Calculated properties

When cubic LuPd₃ (#221) is calculated with optB88-vdW, the length of lattice vector a is 4.077 Å. Measurements on it find a = 4.029 Å (diffraction).

We ran revPBE+D3 on orthorhombic Al₂O₁₂W₃ (remark: D3 may have made this false) and found that its length of lattice vector a is 12.579 Å, its b is 9.119 Å and its c-axis lattice parameter is 9.187 Å.

We ran HSE06+D3 on orthorhombic CsGeSe₄Sm (#19) and found that its length of lattice vector a is 6.626 Å, its b is 6.969 Å and its c-axis lattice parameter is 17.988 Å. As measured, it has a = 6.707, b = 7.067, c = 18.334 Å (298 K, diffraction, on the paper's own axes).

We ran r2SCAN+D4 on tetragonal CoGe₃La (#107) and found that its length of lattice vector a is 4.328 Å and its c-axis lattice parameter is 9.819 Å. Experiment gives it a = 4.351, c = 9.872 Å (tetragonal BaNiSn3 type, 300 K, powder X-ray diffraction).